DFT results

| compound | symmetry | system | method | remark | result | measured |
|---|---|---|---|---|---|---|
| B2 PtAl | Pm-3m | +1.5% biaxial strain in the (001) plane | MEAM (force field) | - | minimum optical phonon frequency ω_min at the Γ point (imaginary modes negative) 342.6 cm^-1 | - |
| Al₄AsPSb₂ | Pm, No. 6 | external pressure of 3 GPa | DFT (PBE) | - | largest As–ligand distance in the first coordination shell 2.475 angstrom; ΔV/V0 -4.446 % | - |
| 3R-TaS₂ | - | - | DFT (r2SCAN) | - | DOS near EF (about ±0.2 eV) 0.702 states/eV per atom; average electron speed at the Fermi level 2.862 10⁵ m/s | - |
| In2O3 | Pnma | - | DFT (PBEsol) | - | total-energy difference E − E_R-3c 185.9 meV atom⁻¹ | - |
| TmAg₂In | Fm-3m, No. 225 | - | MACE-MPA-0 (machine-learned potential) | - | formation energy -0.36 eV per atom | - |
| Mo2Si5C7 | R3m | at 8 GPa | DFT (PBEsol) | - | calculated E_gap 0.00 eV | - |
| In3TlSb2Bi2 | Cm | - | DFT (LDA) | - | V/N 35.7 A^3/atom | - |
| TiAl2 | Cmmm | +3.6% shear strain between [010] and [100] | DFT (PBE) | - | calculated E_gap 0.00 eV | - |
| fluorite-type CoSi₂ | - | (001) in-plane biaxial strain of +0.8% | rev-vdW-DF2 | without LO-TO splitting | highest phonon wavenumber at q = 0 (without LO–TO splitting) 335 cm^-1 | - |
| Ga2PAs | P3m1 | P3m1 order with 17% unlike pairs | PBEsol+SOC | - | calculated E_gap 0.83 eV | GaP0.5As0.5 (alloy, F-43m): band gap 2.05 eV |
| MnFe₃ | Cmmm, No. 65 | - | SevenNet-0 (machine-learned potential) | - | formation energy 0.04 eV per atom | - |
| WMoS4 | P-6m2 | +3% biaxial strain in the (0001) plane | PBE+D3(BJ) | - | unit-cell edge length a 3.245 angstrom; unit-cell edge length c 11.99 angstrom; crystal density 6.197 g/cc; nearest-neighbor distance averaged over all atoms 2.424 angstrom; shortest bond length from W to its first coordination sphere 2.427 angstrom; largest W–ligand distance in the first coordination shell 2.427 angstrom | - |
| ZrSn₃S₈ | R-3m, No. 166 | - | DFT (PBE) | doubtful: it includes the strain energy of another functional's geometry | formation energy -0.62 eV per atom | - |
| BaSi | Cmcm, No. 63 | - | PBEsol+SOC | - | calculated E_gap 0.00 eV | - |
| δ-GaSe | P63mc | - | PBE+D3(BJ) | - | calculated E_gap 0.81 eV | GaSe (P63mc): band gap 3.0 eV (film, 2 layers, 77 K, scanning tunnelling spectroscopy) |
| 15R-ZnS | - | - | DFT (LDA) | - | calculated E_gap 1.77 eV | ZnS (sphalerite, F-43m): band gap 3.6 eV |
| Cd3Hg3Zn2Se8 | Cmm2 | +0.8% biaxial strain in the (001) plane | PET-OMat-S (machine-learned potential) | without LO-TO splitting | highest phonon wavenumber at q = 0 (without LO–TO splitting) 193 cm^-1 | - |
| TaNbC₂ | P4/mmm, No. 123 | - | RPBE | - | V/N 11.4 A^3/atom | - |
| Pd₃Cu | I4/mmm, No. 139 | - | DFT (PBEsol) | without LO-TO splitting | highest phonon wavenumber at q = 0 (without LO–TO splitting) 234 cm^-1 | - |
| TiSiC₂ | P3m1, No. 156 | (0001) in-plane biaxial strain of -1.2% | DFT (PBE) | - | V/N 11.7 A^3/atom | - |
| InCl3 | - | sheet, on the lattice of InBr3 | DFT (PBEsol) | - | minimum optical phonon frequency ω_min at the Γ point (imaginary modes negative) 63.63 cm^-1 | - |
| Al₂AsSb | P-4m2, No. 115 | - | PBE+D4 | - | bulk modulus B0 62 GPa | - |
| Mg₂TeS | Cm, No. 8 | - | DFT (PBEsol) | - | V/N 27.4 A^3/atom | - |
| FeSi-type RuSi | P213 | - | r2SCAN+rVV10 | - | V/N 12.9 A^3/atom | - |